Calculated properties

Calculations on HfTi₃Ga₂N₂ (hafnium titanium gallium nitride) (space group #156) with SevenNet-0 (machine-learned potential) yield a second-order elastic constant C44 of 50.25 GPa, a VRH Poisson's ratio of 0.344, an aggregate compressional wave velocity V_P of 5.528 km/s, an isotropic aggregate V_S of 2.698 km/s and a Debye temperature from elastic constants of 375.5 K.

Calculations on Ag2CaCl4 (space group C2/m) with r2SCAN meta-GGA yield an enthalpy of formation of -1.5 eV/atom.

With HSE03, we obtain for intermetallic IrRh₇ (space group #225) a computed E_g of 0.0 eV.

With DFT (PBEsol), we obtain for Lu₂O₂S (space group #194) (remark: doubtful) an effective mass of electrons of 0.48 m_0.

Calculations on Rb₂CaMgAs₂ (rubidium calcium magnesium arsenide) (space group #115) with DFT (PBEsol) (remark: doubtful) yield a m_h* (harmonic average over directions) of 1.737 m_0.

Calculations on Ba₃NiO₄ (barium nickel oxide) (space group #167) with TASK yield a highest spin magnetic moment among all atomic sites of 1.432 Bohr magnetons.

With rev-vdW-DF2, we obtain for Rh3Zn2In (space group P4/mmm) an average DOS within approximately ±0.2 eV of the Fermi level of 0.412 states/eV per atom.

In the lab, PdSe2 (distorted pyrite-type orthorhombic, Pbca) at ambient pressure shows a band gap of 0.4 eV. Calculations on 1T-PdSe₂ (at 2 GPa) with HSE06+D3(BJ) yield a computed E_g of 0.0 eV.

Calculations on CdZn4SSe4 (space group R3m) with HSE06 hybrid DFT yield a computed lowest direct band-gap energy E_dir of 1.880 eV.

Measurements on Si0.5Ge0.5 (alloy, amorphous) find an optical gap of 1.45 eV (film, hydrogenated a-Si,Ge:H, about 50 at.% Ge, glow discharge, Tauc plot). Calculations on ordered Si₀.₅Ge₀.₅ (space group #69) (-1.5% biaxial strain in the (001) plane) with r²SCAN+rVV10 yield a computed E_g of 0.0 eV.

Calculations on NbPtS₃Se (space group #6) with HSE06+D3(BJ) yield an average DOS within approximately ±0.4 eV of the Fermi level of 0.235 states/eV per atom.

With r2SCAN meta-GGA, we obtain for LiSnBr₃ (lithium tin bromide) (space group #11) (+2.25% shear strain between [100] and [010]) an ε_s of 20.

With PET-OMat-S (machine-learned potential), we obtain for YScC (yttrium scandium carbide) (space group #10) (+1.6% uniaxial strain along [010]) a lowest Γ-point phonon frequency excluding acoustic modes (imaginary reported as negative) of 123.7 cm⁻¹.

Calculations on ordered AgTe₀.₅S₀.₅ (space group #36) with OFR2 yield an average DOS within approximately ±0.2 eV of the Fermi level of 0.139 states/eV per atom.

Calculations on SrIr₂As₂ (strontium iridium arsenide) (space group #139) with DFT (PBEsol) yield a B_0 of 101 GPa.

With TM, we obtain for ordered MgSe₀.₄Te₀.₆ (space group #119) (+1.6% uniaxial strain along [001]) an energy difference ΔE with respect to the unstrained lattice of 0.429 meV per atom and a longitudinal stress in uniaxial tension (+) or compression (−) of 0.299 GPa.

Calculations on C₄CdHgN₄S₄ (space group #82) with DFT (PBEsol) yield an ε_s of 6.

Calculations on In2Ga2TiN5 (space group R3m) with PET-OMat-S (machine-learned potential) (remark: without LO-TO splitting) yield a highest-frequency Γ mode without LO–TO splitting of 696 cm⁻¹.

With DFT-LDA, we obtain for intermetallic W₃V (space group #123) an average volume per atom of 15 Å³ per atom.

When BaTe (Fm-3m) is measured, the volume is 42.62 Å³/atom (diffraction). Calculations on BaTe (barium telluride) (space group #194) with MS-PBEl yield an average volume per atom of 45 Å³ per atom.

Calculations on D022 NbPd3 (space group I4/mmm) (-0.5% biaxial strain in the (110) plane) with HSE06 hybrid DFT yield a computed E_g of 0.0 eV.

Calculations on Ca7Be (space group P-6m2) with DFT (PBEsol) yield an average volume per atom of 35 Å³ per atom.

With DFT (PBEsol), we obtain for ordered Ge₀.₇Si₀.₃ (space group #44) an isotropic aggregate V_S of 3.462 km/s and a Debye temperature from elastic constants of 407.5 K.

In the lab, unstrained Mg2N3P (Cmc21) shows a band gap of 5.0 eV (powder, diffuse reflectance). Calculations on wurtzite-derived Mg₂N₃P (-1% uniaxial strain along [001]) with SOGGA11-X yield a computed E_g of 7.2 eV.